First-principles data

## (010)-oriented Hf2Br6Cl surface (No. 12), against: TiO2
HSE06, with the vacuum from r²SCAN+rVV10 results
HSE06 depth of the valence band maximum below the vacuum level: 5.43 eV
EA (HSE06): 4.31 eV

## MoS2: monolayer MoS2 with 3 O and 1 Si added, structure c17a28
Our DFT code (PBEsol) results
energy relative to the initial configuration: -0.53 eV

## RbMoO2(AsO4) (No. 70)
r2SCAN results
density: 4.03 g/cm^3
E_compound − E_competing phases: -2 meV per atom
cohesive energy: 4.80 eV atom⁻¹

## MnO/MgO/Mo(100) at −0.5% strain
VASP (PBE+U) results
work function W: 2.28 eV
energy of ordering (ΔE_order): 8.72 meV
film force per width F/w: 2.43 N/m
work of separation: 2.20 J/m^2

## rock-salt VC
r2SCAN results
magnetic moment per atom: 0.00 Bohr magnetons per atom

## pyrite-type NiS2 (Pa-3), no spin
r²SCAN+rVV10 results
V/N: 14.4 A^3/atom
measured: NiS2 (Pa-3): volume = 15.33 Å³/atom (diffraction)

## K2BiTaO6 (Fm-3m)
r²SCAN+rVV10 results
magnetic moment per atom: 0.00 Bohr magnetons per atom

## hexagonal GdCu5
r2SCAN results
formation energy per atom: -0.17 eV atom⁻¹

## Ta4NbC5 (No. 166)
r2SCAN results
formation energy per atom: -0.68 eV atom⁻¹

## Be2Si (No. 225)
r2SCAN results
formation energy per atom: 0.25 eV atom⁻¹

## YF3 (No. 176)
r2SCAN results
formation energy per atom: -4.47 eV atom⁻¹
measured: YF3 (Pnma): formation enthalpy = -1718.8 kJ/mol (298 K)

## SrAgBi (No. 129)
r2SCAN results
calculated E_gap: 0.00 eV

## Ti3AlC2 (No. 194)
r2SCAN results
magnetic moment per atom: 0.00 Bohr magnetons per atom

## Li2TeO4 (P2)
r2SCAN results
magnetic moment per atom: 0.00 Bohr magnetons per atom

## C in Al18Ga28In2N48 at +2% strain
HSE (32% exact exchange) results
energy relative to the unstrained binaries: 33 meV per cation

## half-Heusler ZrRhBi
HSE06 results
calculated E_gap: 1.35 eV

## CuScS2 (No. 156)
the study of doping limits (r²SCAN+rVV10, against HSE06's band edges) results
lowest Fermi level attainable by p-type doping, referenced to the VBM: -0.03 eV
n-type doping limit below the conduction band minimum: 0.86 eV

## Pt2PdGa (No. 123)
r2SCAN results
density: 15.86 g/cm^3
E_compound − E_competing phases: 33 meV per atom
cohesive energy: 5.03 eV atom⁻¹
density of states at the Fermi level: 0.86 per eV per atom

## (100)-oriented LaAu surface (No. 225)
PBE results
work function Φ: 3.10 eV

## (113)-oriented La2Pt2InSnGe2 surface (No. 38)
RPBE results
energy of hydrogen adsorption with the revised Perdew–Burke–Ernzerhof (RPBE) functional: -0.04 eV
ΔE_ads(CH3) at the RPBE level: 0.74 eV
difference in adsorption energy (H minus CH3) calculated with the RPBE functional: -0.77 eV

## BaSnS2 (P21/m)
vdW-DF-cx results
density: 4.69 g/cm^3
measured: BaSnS2 (orthorhombic): density = 4.612 g/cm³ (calculated from X-ray cell)

## La3Ni4Si4 (No. 139)
r²SCAN+rVV10 results
magnetic moment per atom: 0.00 Bohr magnetons per atom

## GdBC (P-6m2), face: (0 0 1)
a learned potential, on slabs that it relaxed and DFT didn't results
weighted surface energy ⟨γ⟩ from the Wulff construction (slabs optimised with an ML potential, not with DFT): 1.31 J/m^2
area fraction of the dominant facet family in the Wulff shape (MLIP-relaxed slabs, no DFT relaxation): 90 %
flatness of the Wulff construction from slabs optimized with a machine-learned interatomic potential and not with DFT: 1
equilibrium crystal shape (ECS) elongation from MLFF-relaxed slabs without DFT relaxation: 1.75
sphericity of the equilibrium crystal shape from slabs relaxed with a machine-learning potential rather than DFT: 0.89
relative area of the {001} form in the equilibrium morphology (slabs optimised with a machine-learning force field, not by DFT): 3 %

## ThClF3 (No. 62)
r²SCAN+rVV10 results
magnetic moment per atom: 0.00 Bohr magnetons per atom